Computed values

potassium magnesium phosphide (KMgP) (P4/nmm) by r²SCAN -> bulk modulus K 33 GPa
AsCuGeS (R3m) by r²SCAN -> bulk modulus K 76 GPa
praseodymium rhodium germanide (PrRhGe3) (I4mm) by r²SCAN -> bulk modulus K 107 GPa
BaPd3Sb (Imma) by r²SCAN -> bulk modulus K 72 GPa
P3SeY4 (I4/mmm) by r²SCAN -> bulk modulus K 90 GPa
Tl2CeSe3 (P21/m) by r2SCAN+rVV10 -> bulk modulus K 32 GPa
cerium zirconium oxide (CeZr7O16) (P-4m2) by r²SCAN -> bulk modulus K 185 GPa
Sc4Os7Ge6 (Im-3m) by GGA-PBEsol -> bulk modulus K 206 GPa
Hf3Sn (I4/mmm) by r²SCAN -> bulk modulus K 118 GPa
CeSiO4 (I41/amd) by r2SCAN+rVV10 -> bulk modulus K 174 GPa; vs experiment: bulk modulus = 171 GPa (zircon, powder, 300 K, high-pressure synchrotron XRD)
ordered Cd0.5Zn0.5Te (I-42d) by r²SCAN -> bulk modulus K 45 GPa
NbTe3 (Cmcm) by r2SCAN+rVV10 -> bulk modulus K 43 GPa
GeTeZr2 (P63/mmc) by r²SCAN -> bulk modulus K 86 GPa
samarium neptunium oxide (Sm6NpO12) (R-3) by r²SCAN -> bulk modulus K 143 GPa
La-Ru-Ag compound La3RuAg (Pnma) by r2SCAN+rVV10 -> bulk modulus K 36 GPa
calcium lead selenide (Ca3PbSe4) (Pmmm) by r2SCAN+rVV10 -> bulk modulus K 54 GPa
BaGe2P2 (P42mc) by r²SCAN -> bulk modulus K 54 GPa
S2Sc3Si (Immm) by GGA-PBEsol -> bulk modulus K 97 GPa
magnesium ruthenium oxide (MgRuO4) (P21/c) by r²SCAN -> bulk modulus K 152 GPa
chromium tin selenide (Cr4SnSe8) (F-43m) by r²SCAN -> bulk modulus K 51 GPa
palladium chromium fluoride (PdCrF6) (P-1) by r2SCAN+U -> bulk modulus K 50 GPa
Cu-In compound Cu10In7 (C2/m) by r²SCAN -> bulk modulus K 103 GPa
lithium strontium ruthenium oxide (LiSr3RuO6) (R-3c) by r²SCAN -> bulk modulus K 106 GPa
Mg-Co compound MgCo2 (Fd-3m) by r²SCAN -> bulk modulus K 128 GPa